Compound & Symmetry & System & Theory & Remark & Result & lab value \\
\hline
orthorhombic ZnMg$_{3}$RbPAs$_{2}$ & Pmm2 & - & PET-OMat-S+D3(BJ) (machine-learned potential) & - & wavenumber of the lowest-lying optical phonon at the Brillouin zone centre (negative if imaginary) 37.44 1/cm & - \\
In2Al2N3As & Cmm2 & - & MACE-MPA-0 (machine-learned potential) & - & wavenumber of the lowest-lying optical phonon at the Brillouin zone centre (negative if imaginary) 92.11 1/cm & - \\
monoclinic Ga$_{4}$SrO$_{7}$ & C2/c & -0.8% uniaxial strain parallel to [001] & HSE06 & - & wavenumber of the lowest-lying optical phonon at the Brillouin zone centre (negative if imaginary) 75.23 1/cm & - \\
monoclinic Na$_{2}$SiN$_{2}$ & C2/m & with the lattice vectors of Na$_{2}$CN$_{2}$ & PBEsol & - & wavenumber of the lowest-lying optical phonon at the Brillouin zone centre (negative if imaginary) -44.66 1/cm; ⟨ε$_{∞}$⟩ 4.971; long-wavelength index of refraction (isotropic average) 2.229 & - \\
tetragonal Al$_{6}$As$_{5}$Sb & P$\bar{4}$m2 & - & GFN1-xTB (tight binding) & - & wavenumber of the lowest-lying optical phonon at the Brillouin zone centre (negative if imaginary) -34.85 1/cm & - \\
Ga2Al2B3P7 & I-4m2 & - & PBEsol & - & wavenumber of the lowest-lying optical phonon at the Brillouin zone centre (negative if imaginary) 74.09 1/cm & - \\
trigonal Sn$_{2}$NiInPd & P3m1 & with the lattice vectors of PdAuNiSn$_{2}$ & r2SCAN & - & wavenumber of the lowest-lying optical phonon at the Brillouin zone centre (negative if imaginary) 75.35 1/cm & - \\
L21 GaFe$_{2}$Ta & - & - & MACE-MPA-0 (machine-learned potential) & - & wavenumber of the lowest-lying optical phonon at the Brillouin zone centre (negative if imaginary) 180.8 1/cm & - \\
orthorhombic SnCu$_{2}$SSe$_{2}$ & Cmc2$_{1}$ & - & r2SCAN & - & wavenumber of the lowest-lying optical phonon at the Brillouin zone centre (negative if imaginary) 45.11 1/cm; average lattice thermal conductivity at 300 K 5.820 W/(m·K); mean κ$_{lat}$ of the monoisotopic crystal at T = 300 K 5.874 W/(m·K) & - \\
orthorhombic NbTaZr$_{2}$Ge$_{2}$ & Immm & +1.5% equibiaxial strain in (001) & PET-OMat-S (machine-learned potential) & - & wavenumber of the lowest-lying optical phonon at the Brillouin zone centre (negative if imaginary) 102.9 1/cm & - \\
orthorhombic PtSrO$_{3}$ & Imma & (100)-plane biaxial strain: +2%, cell clamped out of plane & MACE-MPA-0 (machine-learned potential) & - & wavenumber of the lowest-lying optical phonon at the Brillouin zone centre (negative if imaginary) 60.07 1/cm & - \\
orthorhombic Al$_{2}$CdBaSi & Imm2 & - & PET-MAD-S 1.6 (machine-learned potential) & - & wavenumber of the lowest-lying optical phonon at the Brillouin zone centre (negative if imaginary) 69.36 1/cm & - \\
trigonal Pt$_{3}$SSe$_{2}$Te$_{3}$ & P3m1 & +3% uniaxial strain parallel to [1$\bar{1}$00] & r²SCAN+D3(BJ) & - & wavenumber of the lowest-lying optical phonon at the Brillouin zone centre (negative if imaginary) 28.76 1/cm & - \\
wurtzite-kesterite copper zinc silicon sulfide & - & (001)-plane biaxial strain: +1.5%, cell clamped out of plane & PBEsol & - & wavenumber of the lowest-lying optical phonon at the Brillouin zone centre (negative if imaginary) 70.13 1/cm; ⟨ε$_{∞}$⟩ 7.778; long-wavelength index of refraction (isotropic average) 2.789 & - \\
Hf2ZrS4Se2 & P3m1 & - & SevenNet-l3i5+D3(BJ) (machine-learned potential) & - & wavenumber of the lowest-lying optical phonon at the Brillouin zone centre (negative if imaginary) 22.89 1/cm & - \\
tetragonal Zr$_{3}$Y & P4/mmm & - & HSE06 & - & wavenumber of the lowest-lying optical phonon at the Brillouin zone centre (negative if imaginary) 72.20 1/cm & - \\
HgZn3S2Se2 & Pm & - & MACE-MPA-0 (machine-learned potential) & - & wavenumber of the lowest-lying optical phonon at the Brillouin zone centre (negative if imaginary) 31.16 1/cm & - \\
tetragonal CuSrBr$_{4}$ & I4/mcm & - & PBEsol & doubtful & wavenumber of the lowest-lying optical phonon at the Brillouin zone centre (negative if imaginary) 27.65 1/cm & - \\
rhombohedral Al$_{4}$InN$_{4}$As & R3m & - & PBEsol & - & wavenumber of the lowest-lying optical phonon at the Brillouin zone centre (negative if imaginary) 61.35 1/cm & - \\
rhombohedral Al$_{3}$InAs$_{2}$Sb$_{2}$ & R3m & (0001)-plane biaxial strain: +3%, cell clamped out of plane & PBEsol & - & wavenumber of the lowest-lying optical phonon at the Brillouin zone centre (negative if imaginary) 40.09 1/cm & - \\
rhombohedral indium(III) oxide & R$\bar{3}$ & +1.5% [11$\bar{2}$0]/[1$\bar{1}$00] shear strain & PBEsol & - & wavenumber of the lowest-lying optical phonon at the Brillouin zone centre (negative if imaginary) 107.5 1/cm & - \\
cubic ZnMgSi & F$\bar{4}$3m & - & r2SCAN & - & wavenumber of the lowest-lying optical phonon at the Brillouin zone centre (negative if imaginary) 250.1 1/cm; e-ph coupling constant 0.203; mean free path of electrons at 300 K 17.95 nm & - \\
rhombohedral ordered Hg$_{0.4}$Zn$_{0.6}$Se & R3m & - & PBEsol & - & wavenumber of the lowest-lying optical phonon at the Brillouin zone centre (negative if imaginary) 18.71 1/cm & - \\
rhombohedral SbN$_{9}$ & R$\bar{3}$ & 4 GPa & r²SCAN+D3(BJ) & - & wavenumber of the lowest-lying optical phonon at the Brillouin zone centre (negative if imaginary) 79.13 1/cm & - \\
tetragonal SnCdO$_{2}$ & I$\bar{4}$2d & with the lattice vectors of CdZnO$_{2}$ & MACE-MPA-0 (machine-learned potential) & - & wavenumber of the lowest-lying optical phonon at the Brillouin zone centre (negative if imaginary) -164.3 1/cm & - \\
rhombohedral HfCuLiBr$_{6}$ & R3 & +2.25% [1$\bar{1}$00]/[0001] shear strain & PET-OMat-S+D3(BJ) (machine-learned potential) & - & wavenumber of the lowest-lying optical phonon at the Brillouin zone centre (negative if imaginary) 47.93 1/cm & - \\
rhombohedral magnesium cyanamide & R$\bar{3}$m & +2% equibiaxial strain in (11$\bar{2}$0) & PBEsol & - & wavenumber of the lowest-lying optical phonon at the Brillouin zone centre (negative if imaginary) 234.4 1/cm; lattice contribution to the thermal conductivity normal to the c axis at 300 K 17.11 W/(m·K) & - \\
Bi4SeTe5 & R-3m & -1.6% uniaxial strain along [1-100] & rVV10 & - & wavenumber of the lowest-lying optical phonon at the Brillouin zone centre (negative if imaginary) 17.34 1/cm & - \\
Ag2CdSiS2Se2 & Fmm2 & - & LDA & - & wavenumber of the lowest-lying optical phonon at the Brillouin zone centre (negative if imaginary) 20.96 1/cm & - \\
CSi3 & P-6m2 & +2.25% biaxial strain in the (0001) plane, other dimensions held & PBEsol & - & wavenumber of the lowest-lying optical phonon at the Brillouin zone centre (negative if imaginary) 81.57 1/cm & - \\
cubic calcium fluoride & Fm$\bar{3}$m & - & r2SCAN & - & wavenumber of the lowest-lying optical phonon at the Brillouin zone centre (negative if imaginary) 262.1 1/cm; average lattice thermal conductivity at 300 K 11.05 W/(m·K); mean κ$_{lat}$ of the monoisotopic crystal at T = 300 K 11.11 W/(m·K) & thermal conductivity = 10.1 W/(m K) (300 K) \\
rhombohedral LuLi$_{2}$O$_{6}$Cl & R$\bar{3}$ & 8 GPa & PBEsol & - & wavenumber of the lowest-lying optical phonon at the Brillouin zone centre (negative if imaginary) 150.2 1/cm; ⟨ε$_{∞}$⟩ 4.298; long-wavelength index of refraction (isotropic average) 2.073; optical anisotropy Δn (n$_{e}$ − n$_{o}$) 0.077 & - \\